[DFT-PBE] ScInGe in F-43m: near-Fermi-level density of states (DOS, window half-width ≈ 0.2 eV) = 0.989 states/eV per atom, avg. Fermi velocity vF = 4.173 10⁵ m/s
[DFT-PBEsol] ordered ZrS1.25Se0.75, nanosheet, in-plane strain: +0.8%, biaxial: VBM depth below vacuum = 5.99 eV
[DFT-HSE06] Ba2CaTeO6 in I4/m, tetragonal: calculated E_gap = 4.80 eV
[HSEsol] AgCl in P63mc: calculated E_gap = 2.50 eV; vs measured: AgCl (Fm-3m): band gap = 3.29 eV (indirect)
[PBE+D3(BJ)] ordered VSe1.5Te0.5 in P3m1, trigonal, using the Ta2Se3Te cell parameters: near-Fermi-level density of states (DOS, window half-width ≈ 0.4 eV) = 0.610 states/eV per atom, spin polarization near EF = 16.35 %, maximum site-projected spin moment = 1.118 μ_B
[r2SCAN+rVV10] Ge2SeTe in Pmn21: heat of formation = -0.10 eV/atom
[DFT (LDA)] CdMnO2 in P3m1, trigonal (remark: doubtful: it includes the strain energy of another functional's geometry): heat of formation = -1.24 eV/atom
[SevenNet-l3i5 (machine-learned potential)] Li2CoCl4 in Cmmm, orthorhombic, uniaxial strain ∥ [010]: +1.5%: cell volume per atom = 19.5 Å³/atom
[DFT (LDA)] Ti2HfO5 in Cm, +2.4% biaxial strain in the (001) plane: near-Fermi-level density of states (DOS, window half-width ≈ 0.4 eV) = 0.416 states/eV per atom
[DFT (LDA)] Sr3HfZr2O9 in P4/mmm, tetragonal: calculated E_gap = 3.31 eV
[PET-MAD-S 1.6 (machine-learned potential)] C15 LaPt2 in Fd-3m, cubic: isotropic shear modulus μ (Hill approximation) = 39.26 GPa, Hill Young's modulus EH = 106.9 GPa, elastic tensor component C11 = 162.2 GPa, elastic tensor component C12 = 111.2 GPa, elastic tensor component C44 = 52.38 GPa, isotropic Poisson ratio (VRH) = 0.361
[DFT-PBEsol] ScIn3O6 in R3, +3% biaxial strain in the (0001) plane, other dimensions held (remark: doubtful): strain energy = 27.57 meV/atom
[PET-OMat-S (machine-learned potential)] ordered Ge0.75Si0.25 in P3m1, trigonal, biaxially strained by -0.75% in the (0001) plane: lowest Γ-point phonon frequency excluding acoustic modes (imaginary reported as negative) = 52.60 cm-1
[PW91] Li2NbBiO6 in R3, rhombohedral: calculated Eg^dir = 1.513 eV
[DFT-PBE] FeCoNi2 in F-43m, cubic: near-Fermi-level density of states (DOS, window half-width ≈ 0.2 eV) = 1.093 states/eV per atom, avg. Fermi velocity vF = 2.293 10⁵ m/s, spin polarization near EF = -68.02 %, maximum site-projected spin moment = 2.652 μ_B
[DFT-r2SCAN] PbSi2Ge3 in Cm, monoclinic, biaxially strained by +2.25% in the (100) plane: cell volume per atom = 25.0 Å³/atom
[MACE-MPA-0 (machine-learned potential)] Li6O2ClBr in P4/mmm, tetragonal, uniaxial strain ∥ [001]: +2.4%: lowest Γ-point phonon frequency excluding acoustic modes (imaginary reported as negative) = 100.8 cm-1
[DFT-PBE] VCo2NiSi2 in Pmc21, +0.8% biaxial strain in the (001) plane: cell parameter a = 3.617 Å, unit-cell edge length b = 6.824 Å, c = 5.780 Å, D_calc = 6.604 g/cm^3, average nearest-neighbor distance = 2.311 Å, smallest first-neighbour distance of cobalt = 2.216 Å
[PBE+U] Ca2YMn3O7 in Pmmm: maximum site-projected spin moment = 4.210 μ_B
[DFT-r2SCAN] Ba2TiSnO6 in P4/mmm: CBM effective mass = 0.39 m_0
[DFT-PBEsol] Nb2AuCuSi4 in P-4m2, tetragonal, using the Zr2AuCuSi4 cell parameters: average nearest-neighbor distance = 2.633 Å, average distance from the Nb site to its 12 nearest neighbors = 2.886 Å
[DFT-PBE] Cr2PtSe2Te4 in P3m1: near-Fermi-level density of states (DOS, window half-width ≈ 0.2 eV) = 0.418 states/eV per atom, spin polarization near EF = 40.07 %, maximum site-projected spin moment = 2.760 μ_B
[DFT-PBE] As2O3, sheet: VBM depth below vacuum = 6.20 eV
[optB86b-vdW] Ru3Co2Ni in P-3m1, trigonal: magnetization M = 0.44 μB/atom
[DFT-PBE] AgCuSn in I4mm, tetragonal, at a pressure of 8 GPa: near-Fermi-level density of states (DOS, window half-width ≈ 0.2 eV) = 0.261 states/eV per atom, avg. Fermi velocity vF = 10.74 10⁵ m/s
[MACE-MPA-0 (machine-learned potential)] Mn4Bi3As in P-6m2, hexagonal: heat of formation = 0.10 eV/atom
[optB88-vdW] YGa3 in Pm-3m, cubic, using the YAl3 cell parameters (remark: doubtful): avg. Fermi velocity vF = 6.869 10⁵ m/s
[HSE06@PBE] Cd2ZnTe3 in Cm, monoclinic: calculated E_gap = 1.31 eV
[DFT-PBE] Ga3P3H2, nanosheet (remark: doubtful): electron affinity = 2.11 eV
[DFT-HSE06] Sr2InVS6 in Pmm2: calculated Eg^dir = 1.143 eV
[DFT-r2SCAN] RbV3O8 in P21/m, monoclinic: maximum site-projected spin moment = 0.000 μ_B
[GW (G₀W₀@PBE)] WMoS2Se2 in Pm, monoclinic, biaxially strained by -1.5% in the (001) plane (remark: doubtful): calculated E_gap = 1.15 eV; vs measured: WMoS2Se2 (alloy, P63/mmc): optical gap = 1.74 eV (nanostructure, UV-Vis absorbance)